tetragonal Sr2MnPt3Si4 (#115), Ga substitutional on Si (Ga_Si) (site 3 of 3), 25% Ga by AM05 -> density of states within about 0.4 eV of the Fermi level 0.544 states/eV per atom, spin polarisation near the Fermi level -9.50 %, net spin moment of the cell 2.653 μB, largest spin moment on one atom 3.042 μB
monoclinic Hf2ZrTiSe8 (#12), ultrathin sheet, 3 layers by PET-OMAD-S+D3(BJ) (machine-learned potential) -> cleavage energy 0.82 J/m²
SnZrS3 (Pnma) by HISS -> theoretical band gap 1.99 eV [experiment: band gap 1.16 eV (powder, optical measurement)]
monoclinic In4Al2NP5 (#6), Ge substitutional on P (Ge_P) (site 4 of 5), 1 in 10 by PET-OMat-S (machine-learned potential) -> substitution energy 1.59 eV
cubic Ti3Ga (#223), neutral H interstitial (H_i), 32-atom cell by r²SCAN -> density of states within about 0.4 eV of the Fermi level 1.221 states/eV per atom
Heusler Co2FeSi, Ge substitutional on Si (Ge_Si), 1 in 8 by PBEsol+DMFT -> largest lasting moment of a d shell in the paramagnet 2.521 μB, largest instantaneous moment of a d shell 2.725 μB
monoclinic Ba3Ga4Si2 (#12), Cu substitutional on Si (Cu_Si), 1 in 6 by r2SCAN+SOC -> density of states within about 0.4 eV of the Fermi level 0.483 states/eV per atom
GaAl5N6 (Amm2), neutral N vacancy (site 5 of 6), 48-atom cell, from the pure elements by LDA (remark: doubtful: it includes the strain energy of another functional's geometry) -> formation energy 6.20 eV
monoclinic Hf5AlSn2 (#15), neutral Hf vacancy (V_Hf) (6-fold site), 32-atom cell by HSE12s -> density of states within about 0.4 eV of the Fermi level 0.715 states/eV per atom
Zr5In (P-62m), Cd substituting for In, 1 in 6 by GGA-PBEsol -> density of states within about 0.4 eV of the Fermi level 1.031 states/eV per atom
SnGeSi4 (I-4m2), neutral Ge-on-Sn antisite, 30-atom cell by HSE -> theoretical widest gap near the Fermi level 0.916 eV, theoretical gap between filled and empty levels 0.916 eV
monoclinic Lu2Si2O7 (#11), neutral O vacancy (V_O) (site 1 of 5), 44-atom cell by HISS -> theoretical widest gap near the Fermi level 5.279 eV, theoretical gap between filled and empty levels 5.279 eV [experiment: undoped Lu2Si2O7 (C2/m): optical gap 7.15 eV (10 K, exciton peak in synchrotron VUV luminescence excitation)]
HfWS4 (P21), (001) surface, 11.7 Å film by GGA-PBEsol -> mean distance to the nearest neighbour 2.412 Å, distance between the film's outermost nuclei 11.46 Å, shortest distance between two atoms 2.316 Å
hexagonal YbAuSb (10-10) surface (#186), 8.1 Å film by HSE (remark: doubtful: it includes the strain energy of another functional's geometry) -> surface energy 0.89 J/m²
orthorhombic ZrRh8Sb2 (#71) by GGA-PBEsol -> lowest optical phonon at the zone centre (negative if imaginary) 83.69 cm⁻¹
tetragonal Tl2MnCl2Br4 (#139), neutral Br vacancy (V_Br), 36-atom cell by GGA-PBEsol (remark: doubtful) -> theoretical widest gap near the Fermi level 0.239 eV
monoclinic Ga4AlAsSb4 (010) surface (#8), 8.5 Å film by TM (remark: doubtful: it includes the strain energy of another functional's geometry) -> surface energy 0.59 J/m²
monoclinic Cs2Cu2Cd2SeS3 (#8) by LDA (remark: doubtful: the cell and its end members may not have kept one structure) -> energy of mixing from CsCuCdSe2 and CsCuCdS2 in the Cmme structure 1.575 meV/atom
Zr2InAl (I4/mmm), (100) surface, 8.6 Å film by r²SCAN -> surface energy 1.45 J/m²
orthorhombic K2BaCuN6O12 (#69), neutral Ba antisite on the K site (Ba_K), 44-atom cell, from the pure elements by r²SCAN -> formation energy -2.22 eV
Ni2BiSbP2 (P21) by r²SCAN -> volume 17.3 Å³ per atom
hexagonal Zr4AuN3 (#194), C substitutional on N (C_N) (site 2 of 2), 1 in 18 by HSE -> density of states within about 0.4 eV of the Fermi level 0.310 states/eV per atom
rhombohedral ordered In0.4Al0.6P (#160) by GGA-PBEsol -> bulk modulus 78 GPa
orthorhombic Mg4Sn3 (#71) by GGA-PBEsol -> density of states within about 0.2 eV of the Fermi level 0.386 states/eV per atom
Pt3Ag7, (110) thin film, about 9 Å thick ({111} on the underlying cubic axes) by LDA -> density of states within about 0.2 eV of the Fermi level 0.534 states/eV per atom
monoclinic ordered Sn0.25Ge0.75O2 (#12), Fe substitutional on Ge (Fe_Ge) (site 2 of 2), 1 in 9 by r²SCAN -> net spin moment of the cell 4 μB, largest spin moment on one atom 3.255 μB
cubic Y3Cu3Sb4 (#220), As substitutional on Sb (As_Sb), 1 in 16 by r2SCAN+SOC (remark: doubtful: it includes the strain energy of another functional's geometry) -> substitution energy -0.17 eV
monoclinic Ag2SiSe3 (010) surface (#14), 6.9 Å film by r²SCAN -> surface energy 0.26 J/m²
rhombohedral CdCoC2O6 (#148), N substitutional on O (N_O), 1 in 24 by HISS -> theoretical gap between filled and empty levels 3.916 eV, net spin moment of the cell 13 μB, largest spin moment on one atom 2.762 μB
cubic TaFeCo4 (#216), neutral Fe antisite on the Co site (Fe_Co), 24-atom cell by PBEsol+DMFT -> largest lasting moment of a d shell in the paramagnet 2.311 μB, largest instantaneous moment of a d shell 2.615 μB
orthorhombic Rb2MnSe2 (#72), neutral Rb vacancy (V_Rb), 30-atom cell by SOGGA (remark: not the ground state) -> theoretical widest gap near the Fermi level 0.909 eV, theoretical gap between filled and empty levels 0.000 eV
monoclinic SrWO4 (#15), Lu substitutional on Sr (Lu_Sr), 1 in 4 by HSE (remark: doubtful: it includes the strain energy of another functional's geometry) -> substitution energy 0.85 eV